rock salt FNa (Fm$\bar{3}$m); DFT-r2SCAN; volume: 12.1 Å³/atom; vs observed: volume 12.44 Å³/atom (303 K, diffraction)
rhombohedral Bi$_{2}$Te$_{3}$ (R$\bar{3}$m); optB88-vdW; volume: 36.0 Å³/atom; vs observed: volume 33.95 Å³/atom (diffraction)
cubic H$_{2}$Ti; SCAN; volume: 7.1 Å³/atom; vs observed: volume 7.42 Å³/atom (diffraction)
beta-Na2S2 (P63/mmc); MS2; volume: 21.8 Å³/atom; vs observed: Na2S2 (R-3m): volume 26.23 Å³/atom (diffraction)